We ran HSE06+D3 on InGaS3 (Cmc21) ((010) biaxial strain, ε = +1.5%) and found that its calculated minimum vertical band gap is 2.774 eV, its strain-induced change in total energy is 4.115 meV per atom and its mean in-plane normal stress in the tension-positive convention is 1.973 GPa. As measured, unstrained InGaS3 (P61) has a band gap of 2.73 eV (imaging spectroscopic ellipsometry).
We ran optB86b-vdW on Al4SiGe3P4 (Cm) and found that its calculated minimum vertical band gap is 0.786 eV.
We ran CAM-B3LYP on Cs2Pb2I2Cl3Br (Amm2) (sheared by +5.4% between the [100] and [001] axes) and found that its strain-induced change in total energy is 1.838 meV per atom and its shear stress σs is 0.273 GPa.
When ScAl5N6 (P-4m2) (biaxially strained by +1.6% in the (110) plane, cell otherwise fixed) is calculated with PET-MAD-S 1.6 (machine-learned potential), the strain-induced change in total energy is 7.202 meV per atom and the mean in-plane normal stress in the tension-positive convention is 6.264 GPa.
We ran HSE06 hybrid DFT on Sn2GeSi (C2) and found that its ΔHf is 0.1 eV/atom.
We ran LDA (VWN) on strontium zirconate (R-3c) and found that its calculated minimum vertical band gap is 3.673 eV.
When chromium diboride (P63/mmc) is calculated with HISS, the min. optical phonon freq. at Γ (imag. as negative) is 169.6 1/cm.
We ran HSE06 hybrid DFT on Ag3Cu (Pm-3m) and found that its mean atomic volume is 16 Å³ per atom.
We ran rSCAN on AuSbSe2 (R-3m) (remark: doubtful: it includes the strain energy of another functional's geometry) and found that its ΔHf is -0.1 eV/atom.
We ran rVV10 on CuSiO3 (Pmma) (+1% biaxial strain in the (001) plane) (remark: not the ground state) and found that its mean atomic volume is 12 Å³ per atom. Experiment gives unstrained CuSiO3 (R-3) a volume of 15.50 Å³/atom (diffraction).
When Mo3HfS7Te (P3m1) is calculated with HSE06+D3(BJ) (remark: without LO-TO splitting), the ω_max(Γ) is 480 1/cm.
When RaMgPH (P3m1) ((0001) biaxial strain, ε = -1%) is calculated with r2SCAN+D3(BJ), the ε(0) is 13.
When NaMnSe2 (I-4m2) is calculated with MACE-MPA-0 (machine-learned potential), the min. optical phonon freq. at Γ (imag. as negative) is 52.51 1/cm.
We ran HSE06+BSE on Ra2YPO6 (Fm-3m) and found that its ground-state direct-exciton binding energy is 0.820 eV and its index of refraction n at a wavelength of 589 nm accounting for electron-hole attraction is 2.069.
When Ti2Zn2NiCuAl2 (P-4m2) is calculated with r2SCAN meta-GGA, the ΔHf is -0.3 eV/atom.
When Mg2GaGe (C2) is calculated with DFT (PBEsol), the lattice parameter along the a axis is 4.101 Å, the b is 9.653 Å, the unit-cell parameter c is 3.964 Å, the density ρ is 4.041 g/cm3, the nearest-neighbor distance averaged over all atoms is 2.627 Å and the mean separation ⟨d⟩ between germanium and its 9 closest neighbors is 2.810 Å.
When Cd2Ge2AsP3 (C2) (+2% strain along [100], no Poisson relaxation) is calculated with HSE06 hybrid DFT, the calculated VBM–CBM gap is 1.2 eV.
When Sr2Zn2In2Al3Ga (C2) (with the lattice vectors of Sr2Zn2In2Cd3Ga) is calculated with HSE06 hybrid DFT, the DOS within ~0.2 eV of EF is 0.283 states/eV per atom.
When Cd2HgSeTe2 (Cm) (sheared by +2.25% between the [001] and [010] axes) is calculated with PET-OMat-S (machine-learned potential) (remark: without LO-TO splitting), the ω_max(Γ) is 162 1/cm.
We ran r2SCAN meta-GGA on Al3N2P (P3m1) and found that its mean atomic volume is 13 Å³ per atom.
When Mg2TiGeO6 (R3) is calculated with mBJ, the electron band mass is 2.60 m₀.
When La2Al2SeS3 (Cm) is calculated with PET-OMat-S+D3(BJ) (machine-learned potential), the mean atomic volume is 22 Å³ per atom.
When Cs2HgClBr3 (Immm) is calculated with DFT-LDA, the ΔHf is -1.6 eV/atom.
We ran r2SCAN meta-GGA on Sn7Si (R3m) (-0.75% biaxial strain in the (11-20) plane) and found that its mean atomic volume is 33 Å³ per atom.